DFT results

Zr3S2Se4 (P-3m1) (-2% equibiaxial strain in (0001)) was studied in HSE06+D3(BJ), where its V/N equals 22 Å^3/atom.

Cs2CaCd2Te4 (C2/m) was studied in r2SCAN+D3(BJ)-ATM, where its V/N equals 38 Å^3/atom.

Cd2STe (P3m1) was studied in PET-OMAD-S (machine-learned potential), where its V/N equals 29 Å^3/atom.

As measured, unstrained Ni3Sn (P63/mmc) has a volume of 12.89 Å³/atom (diffraction). D019 Ni3Sn (ε_[1-100] = -2.4%, uniaxial) was studied in HSEsol+SOC, where its V/N equals 12 Å^3/atom.